Simulation summary

Ga2ScInO6 (space group P1) by SevenNet-0 (machine-learned potential) => bulk modulus 130 GPa
orthorhombic MoCo2B4 (space group Immm) by DFT (PBEsol) => volume 8 Å³/atom [lab value: volume 8.34 Å³/atom (diffraction)]
monoclinic InGaBAlP4 (space group Pm) by DFT-LDA => hole mass (harmonic mean over directions) 0.243 m_e
InAl2P3 (space group P3m1), (11-20) surface, 4.0 Å film by HSE06@PBE => ionization potential 6.3 eV
hexagonal ZnTe (space group P63mc), (11-20) face, slab thickness = 8.7 Å by PBE+D3 => surface energy 0.4 J/m2 [lab value: ZnTe (F-43m): surface energy 0.56 J/m² ((110) face, fracture energy, fracture experiments)]
Ga5AlN6 (space group P31m), (10-10) surface, 14.3 Å film by DFT (PBEsol) => ionization potential 6.0 eV
orthorhombic ordered W0.375Mo0.625 (space group Pmmm), neutral molybdenum vacancy defect (site 1 of 4), supercell of 32 atoms, under tungsten-rich conditions by PET-OMat-S (machine-learned potential) => formation energy 3.0 eV
α′-Ag3In (space group Pm-3m), (111) face, slab thickness = 12.2 Å by PW91 => work function 4.4 eV
Mo (space group Im-3m), neutral N interstitial, 32-atom cell by DFT (PBEsol) => density of states within about 0.4 eV of the Fermi level 0.694 states/eV per atom
tetragonal Ti3CrN4 (space group P4/mmm) by DFT (PBEsol) => magnetic moment 0.3 μB/atom
PbSn2Se3 (space group P-3m1), (11-20) surface, 4.2 Å film by r2SCAN meta-GGA (remark: doubtful: it includes the strain energy of another functional's geometry) => surface energy 0.2 J/m2
monoclinic Hf3S5Se (space group Cm) by PBE+D3(BJ) => mean spacing of the layers 5.842 Å
B20 CoGe (space group P213), (001) face, slab thickness = 9.3 Å by optB86b-vdW => calculated band gap 0.0 eV [lab value: bulk CoGe (P213): band gap 0 eV (metallic, no gap)]
orthorhombic W2Mo (space group Cmme), (110) face, slab thickness = 5.1 Å by DFT-LDA => surface energy 3.6 J/m2
BaScAlB2O7 (space group R3) by MACE-MPA-0 (machine-learned potential) => volume 17 Å³/atom
rhombohedral RbAsF6 (space group R-3), (11-20) face, slab thickness = 3.9 Å by RPBE (remark: doubtful: it includes the strain energy of another functional's geometry) => surface energy 0.0 J/m2